How well do first-principles methods describe CsDyZnTe3 (Cmcm)?

Density: calculated: PBE 5.47 g/cm³; r2SCAN 5.6 g/cm³; r2SCAN+rVV10 5.81 g/cm³ | expt.: 5.803 g/cm³ (orthorhombic, 153 K, calculated from X-ray cell)
Band gap: calculated: r2SCAN+U, with Dy³⁺ and U = 5 eV, on the r2SCAN+rVV10 structure 1.56 eV | expt.: 2.12 eV (orthorhombic, approximate)
Volume: calculated: vdW-DF3-opt2 35.03 Å³/atom; revPBE 39.67 Å³/atom; PBE 37.59 Å³/atom; AM05 36.16 Å³/atom; HSEsol 35.27 Å³/atom; RPBE 40.29 Å³/atom; PBE0 37.06 Å³/atom; r2SCAN 36.77 Å³/atom; revTPSS 36.28 Å³/atom; HSE06 37.14 Å³/atom; PBEsol 34.87 Å³/atom; r2SCAN+rVV10 35.42 Å³/atom; vdW-DF-cx 34.84 Å³/atom; LDA 33.15 Å³/atom | expt.: 35.46 Å³/atom (153 K, diffraction)